In experiments on Si (Fd-3m) at ambient pressure, the volume is 20.02 Å³/atom (298 K, diffraction). We ran spline MEAM (force field) on silicon (at 6 gigapascals) and found that its cell volume per atom is 18.7 A^3/atom.
When D022 niobium trialuminide is calculated with PBE, the cell volume per atom is 16.0 A^3/atom.
When GaAl<sub>3</sub>Sb<sub>4</sub> in P-4m2, #115 is calculated with LDA, the cell volume per atom is 28.2 A^3/atom.
We ran r²SCAN on NbMo3 in P2/m and found that its cell volume per atom is 16.1 A^3/atom.
Experiment gives Cu (Fm-3m) at ambient pressure a volume of 11.60 Å³/atom (diffraction). When copper (at 6 gigapascals) is calculated with MEAM (force field), the cell volume per atom is 11.3 A^3/atom.
We ran MACE-MPA-0 (machine-learned potential) on YNiBC in P4/nmm, #129 and found that its cell volume per atom is 12.1 A^3/atom.
When unstrained AgInO2 (R-3m) is measured, the volume is 14.63 Å³/atom (diffraction). We ran SCAN on delafossite silver indium oxide ((0001) in-plane biaxial strain of +0.5%) and found that its cell volume per atom is 14.8 A^3/atom.
When CoCuAl2 in Fm-3m is calculated with PET-OMAD-S (machine-learned potential), the cell volume per atom is 12.0 A^3/atom.